## orthorhombic N12 Pd1 Zr23 in Pmm2, orthorhombic, no spin
DFT-r2SCAN results
cell volume per atom: 16.0 A^3/atom

## tetragonal Cu1 Ga1 Te2 in P-4m2, tetragonal
DFT-r2SCAN results
cell volume per atom: 27.3 A^3/atom

## zinc-blende MgS
DFT-HSE06 results
cell volume per atom: 22.7 A^3/atom
lab value: MgS (Fm-3m): volume 17.61 Å³/atom (diffraction)

## orthorhombic Sb2 Si2 Y5 in Cmce, orthorhombic
DFT-r2SCAN results
cell volume per atom: 26.1 A^3/atom

## rhombohedral ordered InSe0.5S0.5 in R3m, rhombohedral
optB86b-vdW results
cell volume per atom: 28.1 A^3/atom

## tetragonal Ge2 La1 Mg6 in P4/mmm, tetragonal
DFT-r2SCAN results
cell volume per atom: 22.4 A^3/atom

## orthorhombic Au2 K1 Sn1 in Pnma, orthorhombic
DFT-r2SCAN results
cell volume per atom: 25.8 A^3/atom

## rhombohedral La1 Ni3 in R-3m, rhombohedral
DFT-r2SCAN results
cell volume per atom: 15.0 A^3/atom
lab value: volume 15.56 Å³/atom (diffraction)

## fluorite-type BaCl2
r2SCAN+rVV10 results
cell volume per atom: 32.3 A^3/atom
lab value: volume 32.95 Å³/atom (diffraction)

## tetragonal Ba2 O4 Sc1 in I4/mmm, tetragonal
DFT-r2SCAN results
cell volume per atom: 16.6 A^3/atom

## orthorhombic Hf2 O5 Pb1 in Cmmm, orthorhombic
DFT-r2SCAN results
cell volume per atom: 13.9 A^3/atom

## monoclinic Cd2 In1 Li1 S4 in Cm, monoclinic
DFT-r2SCAN results
cell volume per atom: 24.2 A^3/atom

## monoclinic Cu1 La2 Te4 in P21, monoclinic
r2SCAN+rVV10 results
cell volume per atom: 30.2 A^3/atom

## trigonal Pd1 Te2 Ti1 in P-3m1, trigonal
r2SCAN+rVV10 results
cell volume per atom: 21.8 A^3/atom

## ZrCo2Si2 in I4/mmm
DFT-r2SCAN results
cell volume per atom: 13.3 A^3/atom

## rhombohedral Sb2 Te4 Zn1 in R-3m, rhombohedral
r2SCAN+rVV10 results
cell volume per atom: 30.0 A^3/atom

## triclinic As6 Ga17 In1 O42 in P1, triclinic
r2SCANh results
cell volume per atom: 11.6 A^3/atom

## tetragonal Mg1 P4 Si2 Zn1 in I-4, tetragonal
r2SCAN+rVV10 results
cell volume per atom: 19.8 A^3/atom

## orthorhombic Au1 Ba1 La1 S3 in Cmcm, orthorhombic
r2SCAN+rVV10 results
cell volume per atom: 25.6 A^3/atom

## monoclinic Cl1 Mn1 O1 in P21/m, monoclinic
r2SCAN+rVV10 results
cell volume per atom: 16.4 A^3/atom

## MgAu2(SO4)4 in Fdd2
DFT-HSE06 results
cell volume per atom: 14.0 A^3/atom

## orthorhombic Ag1 Mg2 Sr1 in Cmcm, orthorhombic
DFT-r2SCAN results
cell volume per atom: 27.1 A^3/atom

## Mn2Pd5In in P4/mmm
DFT-r2SCAN results
cell volume per atom: 15.4 A^3/atom

## rhombohedral Hf1 Sb2 Sr1 in R-3m, rhombohedral
DFT-r2SCAN results
cell volume per atom: 30.1 A^3/atom